Calculated properties

Formula	Space group	Case	Functional	Remark	Result	measured
Ti2Nb2VN5	R3m	+0.5% biaxial strain in the (0001) plane	DFT-PBEsol	-	calculated bandgap energy 0.0 eV	-
hexagonal OSn₃Zr₅	P6₃/mcm	+6.75% shear, axes [0001] and [1-100]	PET-OMAD-S (machine-learned potential)	-	elastic strain energy 16.24 meV/atom; τ_shear 4.264 GPa	-
trigonal ordered W₀.₅Mo₀.₅Se₀.₅Te₁.₅	P3m1	under biaxial strain of +0.5% in the (0001) plane	rev-vdW-DF2	-	electron effective mass 0.84 m_0	-
orthorhombic NbO₆Pb₂Sc	Amm2	under biaxial strain of +2% in the (100) plane	DFT-PBE	-	elastic strain energy 3.678 meV/atom; half-trace of the in-plane stress tensor (compression negative) 2.150 GPa	-
cubic Al₃Cu	Pm-3m	-	EAM (force field)	-	average volume per atom 14 Å^3/atom	-
rhombohedral BInP₂	R3m	under biaxial strain of -1% in the (0001) plane	DFT (LDA)	-	density of states within about 0.2 eV of the Fermi energy 0.145 states/eV per atom; elastic strain energy 1.665 meV/atom; half-trace of the in-plane stress tensor (compression negative) -1.339 GPa	-
orthorhombic CoO₅Rb₄Y	Cmcm	-	DFT-r2SCAN	-	maximum atom-resolved spin moment 2.920 Bohr magnetons	-
trigonal ordered Cs₀.₅Rb₀.₅I	P-3m1	in the unit cell of CsRbBr₂	MACE-MPA-0 (machine-learned potential)	-	lowest optical phonon frequency at Γ (imaginary shown as negative) 62.76 1/cm	-
tetragonal yttrium orthotantalate	P-4m2	-	WC	-	calculated minimum direct band gap 2.780 eV	YTaO4 (C2/c): band gap = 5.0 eV (transmittance)
trigonal Hg₆S₅Se	P3m1	-	DFT-PBEsol	-	average volume per atom 26 Å^3/atom	-
Mo2Co2Ni	I4/mmm	-	DFT (LDA)	-	total magnetic moment per atom 0.5 μB per atom	-
K3NaS2O8	P-3m1	-1.2% biaxial strain in the (10-10) plane	rSCAN	-	electron effective mass 0.51 m_0	-
tetragonal Ag₂Cd	I4/mmm	-	DFT-r2SCAN	-	density of states within about 0.2 eV of the Fermi energy 0.272 states/eV per atom	-
monoclinic PdPtSe₂Te₂	P2/m	in the unit cell of PdNiTe₂Se₂	DFT-PBEsol	-	average nearest-neighbor distance 2.550 Å; average distance from the Pt site to its 6 nearest neighbors 2.547 Å	-
NaCl-type strontium monotelluride	-	under biaxial strain of -1.6% in the (001) plane	DFT (LDA)	without LO-TO splitting	ω_max(Γ) 139 1/cm	-
trigonal MoNbS₄	P-3m1	under biaxial strain of -1.6% in the (0001) plane	PBE+D3(BJ)	doubtful: the average over energy may be far from the value at the Fermi level itself, and can even change the other way	density of states within about 0.4 eV of the Fermi energy 0.349 states/eV per atom	-
orthorhombic silicon(IV) oxide	Pna2₁	uniaxial strain ∥ [001]: +3.6%	PET-OMAD-S (machine-learned potential)	-	average volume per atom 16 Å^3/atom	unstrained SiO2 (P3221): volume = 12.54 Å³/atom (diffraction)
orthorhombic IrMnNbNi	Pmm2	uniaxial strain ∥ [100]: +1%, transverse dimensions constant	DFT-PBEsol	-	average nearest-neighbor distance 2.582 Å; d_min(Mn–first shell) 2.610 Å; maximum first-shell bond length around manganese 2.757 Å	-
orthorhombic NiSi₂Ti	Pmn2₁	-	MACE-MPA-0 (machine-learned potential)	-	average volume per atom 13 Å^3/atom	-
monoclinic GeIn₂O₇Si	Cm	under biaxial strain of +3.6% in the (001) plane	DFT-PBE	-	average volume per atom 13 Å^3/atom	-
RuNi2Cd	Fm-3m	-	PW91	-	total magnetic moment per atom 0.5 μB per atom	-
monoclinic Nb₃O₈W	C2/m	uniaxial strain ∥ [010]: +1.5%	DFT-PBE	-	calculated bandgap energy 0.0 eV	-
Na14MnNiO9	P3	-	PBE+U	-	unit-cell edge length a 6.685 Å; c 9.429 Å	-
tetragonal ordered PbGe₀.₅Si₀.₅O₄	I-4	-	DFT-r2SCAN	-	crystal density 8.073 g/cm3; average nearest-neighbor distance 1.795 Å; unit-cell edge length a 4.848 Å; c 11.26 Å	-
trigonal ordered Hf₀.₅Zr₀.₅Se₂	P-3m1	under biaxial strain of +2% in the (0001) plane	PBE+D3(BJ)	-	unit-cell edge length a 3.800 Å; c 12.00 Å; crystal density 6.477 g/cm3; average nearest-neighbor distance 2.691 Å; d_min(Se–first shell) 2.687 Å; maximum first-shell bond length around selenium 2.695 Å	-
phi-AgIn₂	-	under biaxial strain of +0.8% in the (001) plane	DFT-r2SCAN	doubtful: the k-mesh, or the interpolation on it, may be too coarse	unit-cell edge length a 6.912 Å; c 5.684 Å; d_min(Ag–first shell) 2.842 Å; maximum first-shell bond length around silver 2.977 Å; (001) out-of-plane strain -1.022 %	unstrained AgIn2 (CuAl2 type, I4/mcm): a = 6.883, c = 5.615 Å
orthorhombic PdSn	Pnma	under biaxial strain of +0.5% in the (010) plane	MACE-MPA-0 (machine-learned potential)	-	average volume per atom 20 Å^3/atom	unstrained PdSn (Pnma): volume = 18.74 Å³/atom (diffraction)
Ta3VSe8	P3m1	-	MACE-MPA-0 (machine-learned potential)	doubtful: it includes the strain energy of another functional's geometry	E_f -0.8 eV atom⁻¹	-
orthorhombic Al₅Nb₃	Pmmm	+1.5% (001) biaxial strain, out-of-plane dimension fixed	PET-OMat-S (machine-learned potential)	-	elastic strain energy 6.624 meV/atom; half-trace of the in-plane stress tensor (compression negative) 4.125 GPa	-
tetragonal F₄KMgNa	I4mm	-3.6% (001) biaxial strain, out-of-plane dimension fixed	PBE+rVV10L	-	calculated bandgap energy 6.5 eV	-
monoclinic As₄Fe₄RbSr	C2/m	-	rSCAN	doubtful: it includes the strain energy of another functional's geometry	E_f -0.3 eV atom⁻¹	-
trigonal ordered Ta₀.₂₅Nb₀.₇₅SSe	P3m1	-	LDA (VWN)	-	calculated bandgap energy 0.0 eV	-